First-principles data

We ran DFT (r2SCAN) on Ca2BiMnO6 (P2_1/c) and found that its calculated electronic band gap is 0.4 eV. We ran DFT (PBEsol) on TiPtZn2 (Fm-3m) (wavelength: 300, thickness: 10) and found that its yellowness (b*) is 22, its chroma is 22, its solar-weighted absorptance of a planar surface is 49 %, its visible light transmittance of a film 10 nm thick is 26 %, its hyperbolic bandwidth is 0.00 eV and its reflectance difference between polarizations at 300 nm is 0 points. When La2SbO (P4/nmm) is calculated with isotropic Eliashberg theory in r2SCAN, the isotropic Eliashberg Tc is 0.4 K. When Sr3CaO4 (Pm-3m) is calculated with hybrid DFT (HSE06), the magnetic moment per atom is 0.0 μB/atom. We ran DFT (PBEsol) on PdPt4 (Immm) and found that its bulk elastic modulus is 274 GPa. We ran DD-r2SCANH with spin-orbit coupling on Y2ZrO5 (C2/c) and found that its DD-r2SCANH minimum direct gap minus fundamental gap is 0.00 eV. When La3Cu2 (R-3) is calculated with DFT (r2SCAN), the ΔEf is -0.1 eV per atom. When AsPO5 (P4_12_12) is calculated with hybrid DFT (HSE06), the calculated min. direct gap is 4.72 eV. We ran r2SCAN+rVV10 on Sc2Pd (Fd-3m) and found that its signed spin polarisation of the current (majority +, minority −) is 0.00 %, its RMS Fermi velocity vF,rms is 0.95 10⁵ m/s, its lowest Drude plasma frequency in any crystal direction is 0.90 eV, its electron mean free path–resistivity product λρ_0 is 62.5 10⁻¹⁶ Ω m², its best-axis ρλ product is 62.5 10⁻¹⁶ Ω m² and its resistivity–mean free path product along the least favorable axis is 62.5 10⁻¹⁶ Ω m². We ran hybrid DFT (HSE06) on ZrNbO4 (C2/m) and found that its calculated electronic band gap is 1.1 eV. We ran r2SCAN+rVV10 on tin selenohypodiphosphate (Pc) and found that its volumetric mass density is 4.90 g/cm^3, its decomposition energy (negative if stable) is 10 meV per atom and its cohesive energy of the solid is 3.32 eV per atom. As measured, Sn2P2Se6 (P21/c) has a density of 5.056 g/cm³ (single crystal, calculated from X-ray cell). We ran r2SCAN, from the elastic constants on zinc-blende BeS (F-43m) and found that its longitudinal sound velocity vl (polycrystalline average) is 8.98 km s⁻¹, its polycrystalline shear wave velocity vs is 5.44 km s⁻¹ and its ΘD (elastic) is 731 K. When the (101) Ca2Si2AsP3 surface (C2) is calculated with DFT (r2SCAN), the specific surface energy is 0.7 J/m^2. When Ag2SnF8 (C2/m) is calculated with r2SCAN+rVV10, the ΔEf is -1.9 eV per atom. When Mg2CdSe2S (Cmc21) is calculated with hybrid DFT (HSE06), the calculated electronic band gap is 3.1 eV. When the (01-12) surface of Ca3Al2O6 (R-3) is calculated with DFT (r2SCAN), the specific surface energy is 1.2 J/m^2. When Ag2HgSnTe2S2 (C2) is calculated with hybrid DFT (HSE06), the calculated min. direct gap is 0.75 eV. When ZnNiGe2O6 (C2/c) is calculated with hybrid DFT (HSE06), the phonon mean free path at which the normalized cumulative κL reaches 0.5 (BTE with HSE06, T = 300 K) is 47.6 nm and the HSE06-BTE ratio of four-phonon to total scattering for heat-conducting modes at room temperature is 12.4 %. When Ga4GeSb2Se (I-4) (temperature: 300) is calculated with DFT (r2SCAN), the phonon thermal conductivity κph in the direction where it is highest, from the Boltzmann equation with r2SCAN at room temperature is 10.65 W/m-K, the directionally averaged lattice thermal conductivity κl at room temperature for a monoisotopic composition (Peierls–Boltzmann equation, r2SCAN) is 10.24 W/m-K, the Γ_4ph/Γ_total of heat-carrying phonons at room temperature (r2SCAN, BTE) is 8.9 %, the MFP below which phonons contribute 50% of κ_lat at room temperature (r²SCAN, BTE) is 115.3 nm, the κph,a (300 K, r2SCAN BTE) is 10.65 W/m-K and the lattice thermal conductivity along the b axis at room temperature (BTE, r2SCAN) is 10.65 W/m-K. When Pr2CuFeO6 (P2_1/c) is calculated with r2SCAN+U (remark: without scattering by spins), the BTE-calculated LTC along the a axis at room temperature using r2SCAN+U is 5.80 W/m-K, the lattice thermal conductivity along the b axis at room temperature (BTE, r2SCAN+U) is 4.41 W/m-K, the phonon thermal conductivity in the c direction at room temperature from the BTE with r2SCAN+U force constants is 5.52 W/m-K, the lattice thermal conductivity along the most conductive direction at room temperature (BTE, r2SCAN+U) is 5.80 W/m-K and the average lattice thermal conductivity of the isotopically pure crystal at room temperature (BTE, r2SCAN+U) is 5.18 W/m-K. When NaMnAsO4 (Pnma) is calculated with r2SCAN+U, the maximum local magnetic moment is 4.22 μB, the volume magnetization μ0M is 0.00 T and the energy advantage of parallel spin alignment over the best alternative arrangement is -13 meV per magnetic atom. We ran r2SCAN+rVV10 on the (210) ScAsS surface (Pnma) and found that its specific surface energy is 0.8 J/m^2. When the (100) surface of Ag2BeSiS4 (I-4) is calculated with r2SCAN+rVV10, the specific surface energy is 0.8 J/m^2. When Ta6W5Ir (C2/m) is calculated with DFT (r2SCAN), the calculated electronic band gap is 0.0 eV. When FeSi-type manganese monosilicide (j: 1.1, double counting: fixed, bands: r2scan, kelvin: 600) is calculated with r2SCAN+DMFT at 600 K with J = 1.1 eV and a fixed double counting, the change in resistivity ρ on lowering the assumed scattering rate from Γ to Γ/10 is 5 % and the electronic thermal conductivity κe in the paramagnetic state at 600 K from DMFT is 6.5 W/m-K. We ran DFT (r2SCAN) on Li4TeO5 (P-1) and found that its electronic contribution to the dielectric constant from r2SCAN is 3.20. When SrMg2Ga2N4 (Cm) is calculated with DFT (r2SCAN), the calculated electronic band gap is 2.3 eV. We ran Boltzmann equation in r2SCAN on TmGaO3 (P6_3cm) and found that its Wigner coherence term as a fraction of the total lattice thermal conductivity at room temperature (r2SCAN, Boltzmann transport) is 3.97 %, its κL,max/κL,min at room temperature (r2SCAN, BTE) is 1.22, its minimum principal component of κph(300 K) from the BTE at the r²SCAN level is 14.42 W/m-K, its mean phonon Γ/ω at room temperature (r2SCAN BTE) is 1.92 % and its orientationally averaged κ_lat at room temperature from r2SCAN is 15.5 W/m-K. When Nb3Te4 (P6_3/m) is calculated with DFT (LDA), the volumetric mass density is 7.56 g/cm^3, the decomposition energy (negative if stable) is -27 meV per atom and the electronic DOS g(EF) is 0.52 per eV per atom. We ran r2SCAN+rVV10 on Zn2VN3 (Cmc21) and found that its maximum M2 (longitudinal acoustic mode) is 1.85 10⁻¹⁵ s³/kg, its Brillouin figure (n⁷p²/ρv)_max is 264.9 10⁻⁹ m² s/kg, its dn_avg/dP is 0.79 10⁻³ per GPa and its highest photoelastic stress coefficient is 11.3 per TPa. When SmV2O6(IO3) (Pbcm) is calculated with DFT (r2SCAN), the volume per atom is 14 Å3/atom. When SmV2O6(IO3) (Pbcm) is measured, the volume is 13.73 Å³/atom (100 K, diffraction). We ran DFT (r2SCAN) on La2WN3 (Immm) (remark: without scattering by electrons; metallic, and in good metals electrons carry most of the heat; the lattice part leaves out scattering by electrons, so may be too high) and found that its κph,a (300 K, r2SCAN BTE) is 10.89 W/m-K, its lattice thermal conductivity along the b axis at room temperature (BTE, r2SCAN) is 6.16 W/m-K, its phonon thermal conductivity along the c axis at room temperature from r2SCAN Boltzmann transport calculations is 4.32 W/m-K, its directionally averaged lattice thermal conductivity κl at room temperature for a monoisotopic composition (Peierls–Boltzmann equation, r2SCAN) is 7.13 W/m-K and its phonon thermal conductivity κph in the direction where it is highest, from the Boltzmann equation with r2SCAN at room temperature is 10.89 W/m-K.